DFT results

CsRbRuCl4Br2 (I-4m2) by PBEsol => volume 29.0 Å3/atom
BiAsS3 (R3m) by r2SCAN+D3(BJ) => volume 23.1 Å3/atom
Mg2Lu2Pt3 (R-3m) by r2SCAN => volume 19.9 Å3/atom
Cu3TaS3Te (R3m), -1% uniaxial strain along [1-100] by PBEsol => volume 21.2 Å3/atom
AgCu4NiSn2 (Pm) by PBEsol => volume 14.4 Å3/atom
iridium triiodide (P-31m) by BEEF-vdW => volume 37.7 Å3/atom
TlCrF6 (R-3), (0001) plane strained biaxially by +0.75% by SevenNet-0 (machine-learned potential) => volume 16.0 Å3/atom
C12H4I4O2S4 (P-1), at 4.5 GPa by HSE06+D3(BJ) => volume 13.8 Å3/atom; vs lab value: C12H4I4O2S4 (P-1) at ambient pressure: volume = 17.76 Å³/atom (300 K, diffraction)
MgAg2SnS4 (I222) by HSE06 => volume 24.3 Å3/atom
B2 MgY (Pm-3m) by LDA => volume 25.4 Å3/atom; vs lab value: volume = 27.65 Å³/atom (diffraction)
MnFe5Pd2 (Pmmm), (001) plane strained biaxially by +2% by SevenNet-0 (machine-learned potential) (remark: doubtful: it relaxed to a cell whose proportions differ from the given one's by over 8%) => volume 12.9 Å3/atom
CsNaBr2 (P4/nmm), (001) plane strained biaxially by +0.75% by HSE06 => volume 40.0 Å3/atom